yellow TlI: calculated and measured properties

Formation energy: calculated: revTPSS -0.693 eV/atom; r²SCANh -0.782 eV/atom; rev-vdW-DF2 -0.865 eV/atom; HSE06+D3 -0.677 eV/atom; LDA -0.829 eV/atom; revPBE -0.917 eV/atom; r²SCAN+rVV10 -0.724 eV/atom; PET-OMAD-S (machine-learned potential) -0.708 eV/atom; PBE -0.752 eV/atom; optB86b-vdW -0.636 eV/atom; r2SCAN -0.755 eV/atom | expt.: -123.8 kJ/mol, or -0.6416 eV/atom (formation enthalpy, 298 K); -124.3 kJ/mol, or -0.6441 eV/atom (formation enthalpy, 298 K); -29.7 kcal/mol, or -0.644 eV/atom (formation enthalpy, 298 K); -31.1 kcal/mol, or -0.674 eV/atom (formation enthalpy, 298 K)
Volume: calculated: LDA 34.61 Å³/atom; r²SCANh 40.27 Å³/atom; PBE 42.45 Å³/atom; rev-vdW-DF2 38.96 Å³/atom; PET-OMAD-S (machine-learned potential) 36.84 Å³/atom; revPBE 44.45 Å³/atom; PBEsol 36.95 Å³/atom; r²SCAN+rVV10 38.2 Å³/atom; r2SCAN 40.22 Å³/atom; optB88-vdW 39.69 Å³/atom; PET-OMat-S (machine-learned potential) 42.42 Å³/atom; optB86b-vdW 38.62 Å³/atom; PET-MAD-S 1.6 (machine-learned potential) 40.1 Å³/atom; HSE06+D3 37.02 Å³/atom | expt.: 38.86 Å³/atom (diffraction)
Electronic dielectric constant: calculated: r2SCAN 5.94; r²SCAN+rVV10 shifted to the HSE06 gap 6.5; r²SCAN shifted to the HSE06 gap+SOC 6.94 | expt.: 7.7 (square of refractive index, labelled sodium D line)
Static dielectric constant: calculated: r²SCAN+rVV10 20.4; r2SCAN 22.3 | expt.: 20.7 (orthorhombic, 293 K, at 10 kHz); 21.2 (orthorhombic, 293 K, at 10 kHz); 20.4